Q: What does WC give for fcc platinum (-0.5% biaxial strain in the (001) plane)?
A: The N(E) within ~0.2 eV of E_F is 1.872 states/eV per atom and the ⟨v_F⟩ is 4.090 10⁵ m/s.

Q: What does GGA-PBEsol give for hexagonal HfVN2 [P-6m2, no. 187]?
A: The incompressibility is 294 GPa.

Q: What does GGA-PBEsol give for IrRhCo2 [Cm] (-1% uniaxial strain along [010])?
A: The unit-cell parameter a is 8.588 angstrom, the length of lattice vector b is 2.596 angstrom, the length of lattice vector c is 4.413 angstrom, the theoretical density is 14.18 g/cm3, the nearest-neighbor distance averaged over all atoms is 2.522 angstrom and the shortest Rh–neighbor distance in the first coordination shell is 2.527 angstrom.

Q: What does GGA-PBE give for rhombohedral ordered In0.25Ga0.75P0.25Sb0.75 [R3m, no. 160] (on the lattice of InGa3AsSb3)?
A: The nearest-neighbor distance averaged over all atoms is 2.596 angstrom and the average distance from the P site to its 4 nearest neighbors is 2.540 angstrom.

Q: What does LDA give for hexagonal WRu [P-6m2, no. 187]?
A: The formation energy from the elements is 0.1 eV/atom.

Task: estimate the SCAN result for orthorhombic TaTiSi4 [F222, no. 22] (at 2.5 GPa).
Answer: N(E) within ~0.2 eV of E_F 0.241 states/eV per atom

Q: What does GGA-PBEsol give for vacancy-ordered double perovskite cesium hexachlorostannate?
A: The atomic volume is 31 Å³ per atom.
Experimentally, it has a volume of 30.78 Å³/atom (diffraction).

Q: What does PET-OMat-S (machine-learned potential) give for hcp Co [P63/mmc]?
A: The incompressibility is 151 GPa.
In experiments on it, the bulk modulus is 190 GPa (single crystal, from ultrasonic elastic constants).

Task: estimate the MACE-MPA-0 (machine-learned potential) result for rhombohedral Nb2Co3Ag [R-3m, no. 166] (-1.5% uniaxial strain along [1-100]).
Answer: atomic volume 14 Å³ per atom

Q: What does GGA-PBEsol give for trigonal CaCdZnSb2 [P3m1, no. 156] (+1% biaxial strain in the (0001) plane)?
A: The atomic volume is 27 Å³ per atom.

Q: What does GGA-PBE give for tetragonal BaLaGaO4 [I4mm, no. 107] (-1.5% uniaxial strain along [001])?
A: The unit-cell parameter a is 3.992 angstrom, the length of lattice vector c is 12.80 angstrom, the theoretical density is 6.674 g/cm3, the nearest-neighbor distance averaged over all atoms is 2.168 angstrom, the shortest O–neighbor distance in the first coordination shell is 2.001 angstrom and the average lateral strain is 0.523 %.

Task: estimate the GGA-PBE result for trigonal ordered AlAs0.5P0.5 [P3m1, no. 156] (+3% biaxial strain in the (10-10) plane, other dimensions held).
Answer: lowest optical-branch frequency at the BZ center (negative for an imaginary mode) 94.02 cm⁻¹ and relative permittivity ε_r (electronic contribution, averaged over directions) 9.078

Task: estimate the GGA-PBEsol result for BaPbZr2O6 [P4/mmm].
Answer: calculated band gap E_g 3.4 eV

Q: What does LDA give for Fe3Co2Mn [P4/mmm]?
A: The calculated band gap E_g is 0.0 eV.

Q: What does PBEsol0 give for Sb4Se3Te3 [Pm] (-1% uniaxial strain along [100])?
A: The calculated band gap E_g is 1.3 eV.
Experiment gives unstrained Sb2Se1.5Te1.5 (alloy) an optical gap of 0.09 eV (optical properties).

Task: estimate the r²SCAN result for SrCaTi2O6 [I-42m] (remark: doubtful).
Answer: average electron effective mass 0.85 mₑ

Q: What does GGA-PBE give for monoclinic LuScTa2O8 [C2, no. 5]?
A: The atomic volume is 12 Å³ per atom.

Task: estimate the GGA-PBEsol result for monoclinic ordered In0.5Ga0.25Al0.25N [Pc, no. 7] (-0.8% biaxial strain in the (001) plane).
Answer: unit-cell parameter a 5.672 angstrom, length of lattice vector b 6.631 angstrom, length of lattice vector c 5.734 angstrom, theoretical density 6.198 g/cm3, nearest-neighbor distance averaged over all atoms 1.966 angstrom and shortest N–neighbor distance in the first coordination shell 1.890 angstrom

Task: estimate the GGA-PBE result for ScNbO4 [Cmmm] (-1.5% uniaxial strain along [010]).
Answer: E(ε) − E(0) 2.402 meV/atom and applied uniaxial stress (σ > 0 for tension) -4.107 GPa

Q: What does GGA-PBE give for orthorhombic Sb2AlFeO6 [Pmm2, no. 25] (on the lattice of Sb2RuFeO6)?
A: The magnetization M is 0.5 μ_B/atom.

Task: estimate the HSE06@PBE result for an ultrathin sheet of CaH2O2 (+0.75% biaxial strain in its plane).
Answer: calculated E_g (direct) 5.361 eV

Task: estimate the GGA-PBEsol result for orthorhombic cadmium germanium arsenide [Aem2, no. 39].
Answer: calculated band gap E_g 0.0 eV
Experiment gives CdGeAs2 (chalcopyrite, I-42d) a band gap of 0.53 eV (298 K).

Task: estimate the GGA-PBE result for GaBP2 [P-4m2] (-2% biaxial strain in the (001) plane).
Answer: E(ε) − E(0) 9.453 meV/atom and average in-plane stress (tensile positive) -4.675 GPa

Task: estimate the GGA-PBE result for trigonal ordered Cd0.5Zn0.5S0.5Se0.5 [P3m1, no. 156] (+1% biaxial strain in the (0001) plane).
Answer: out-of-plane strain normal to (0001) -0.698 %

Task: estimate the LDA result for orthorhombic BaMg14Ga [Amm2, no. 38] (-1% biaxial strain in the (010) plane).
Answer: N(E) within ~0.4 eV of E_F 0.473 states/eV per atom, E(ε) − E(0) 0.732 meV/atom and average in-plane stress (tensile positive) -0.595 GPa

Task: estimate the PET-MAD-S 1.6 (machine-learned potential) result for rhombohedral La2Ni7 [R-3m, no. 166] (-2% biaxial strain in the (0001) plane).
Answer: atomic volume 14 Å³ per atom
In experiments on unstrained La2Ni7 (P63/mmc), the volume is 15.21 Å³/atom (diffraction).

Q: What does PET-OMat-S+D3(BJ) (machine-learned potential) give for monoclinic ScGa3O6 [Cm, no. 8] (+3% biaxial strain in the (001) plane)?
A: The atomic volume is 12 Å³ per atom.

Q: What does GGA-PBEsol give for monoclinic Ru4PdNi3Si4 [Pm, no. 6] (-0.5% uniaxial strain along [010])?
A: The atomic volume is 12 Å³ per atom.

Task: estimate the RPBE result for rhombohedral MoSiC2 [R3m, no. 160].
Answer: atomic volume 12 Å³ per atom

Q: What does TPSS give for rutile tungsten dioxide?
A: The N(E) within ~0.2 eV of E_F is 0.289 states/eV per atom.

Q: What does GGA-PBEsol give for tetragonal Zr2CN [P4/mmm, no. 123] (+2.25% uniaxial strain along [100])?
A: The calculated band gap E_g is 0.0 eV.

Task: estimate the PET-OMat-S (machine-learned potential) result for Nb4TiCN4 [R3m] (at 2.5 GPa).
Answer: atomic volume 11 Å³ per atom